crystal; space group; case; theory; remark; result; measured
HfCaN₂; Pmmn; -; PET-OMat-S (machine-learned potential); without LO-TO splitting; ω_max(Γ) 732 cm⁻¹; -
Pb2HfZrF12; C222; -; PET-MAD-S 1.6 (machine-learned potential); without LO-TO splitting; ω_max(Γ) 565 cm⁻¹; -
CuCoIrW; F4̄3m; -; DFT-PBEsol; -; "theoretical density 15.88 g/cm^3; average nearest-neighbour interatomic distance 2.568 angstrom; unit-cell edge length a 5.931 angstrom; average distance from the Ir site to its 8 nearest neighbors 2.568 angstrom"; -
InAuMn; I4mm; -; rSCAN; -; "electronic density of states near the Fermi level (within about 0.2 eV) 0.377 states/eV per atom; ⟨v_F⟩ 7.330 10⁵ m/s; near-E_F spin polarization -32.83 %; maximum spin magnetic moment on a single atom 3.825 Bohr magnetons"; -
WMoN₄; P6̄m2; -; DFT-PBEsol; -; cell volume per atom 9.4 Å³ per atom; -
FeW₂B₂; P4/mbm; uniaxially strained by +1% along [001]; mBEEF; -; magnetization M 0.40 μB/atom; -
V₂Sc₂O₇; C2/m; ferromagnetic order; SCAN; doubtful: it includes the strain energy of another functional's geometry; heat of formation -3.25 eV/atom; -
IrNiRh₄Zr₂; Cmmm; -; vdW-DF-C09; -; theoretical energy band gap 0.00 eV; -
CuRu₂Nb; P4/mmm; -; PET-OMat-S (machine-learned potential); -; lowest q = 0 optical phonon frequency ν_opt (minus sign if imaginary) 131.7 cm⁻¹; -
Mg3HfTi2Ag6; Cmmm; +1% uniaxial strain along [100]; DFT-PBEsol; -; theoretical energy band gap 0.00 eV; -
TiLa₄AsTe₂; P2/m; -; DFT-PBEsol; -; cell volume per atom 31.1 Å³ per atom; -
CdTe (cadmium(II) telluride); -; -; MACE-MPA-0+D3(BJ) (machine-learned potential); -; cell volume per atom 35.1 Å³ per atom; volume = 34.01 Å³/atom (diffraction)
Pb7S3Se3Te; R3m; +1% biaxial strain in the (0001) plane; DFT-PBEsol; -; "ΔE vs. the undeformed cell 1.246 meV/atom; direction-averaged in-plane stress σ_ip (positive for tension) 0.735 GPa"; -
SrNiPdSi; R3m; -; DFT-PBEsol; -; cell volume per atom 19.5 Å³ per atom; -
ZrCu₄S₄; I4̄2m; -; PBE0-1/3; -; "photon energy at which the absorption coefficient reaches 10 μm⁻¹ 4.522 eV; reflectance (589 nm) 19.53 %; refractive index at 589 nm 2.584; extinction coefficient k at 589 nm 0.000; refractive index at 193 nm 1.883; extinction coefficient k at 193 nm 1.663"; -
monoclinic aluminum orthoniobate; -; uniaxially strained by +1.5% along [010]; evGW0@PBEsol; -; theoretical energy band gap 6.13 eV; -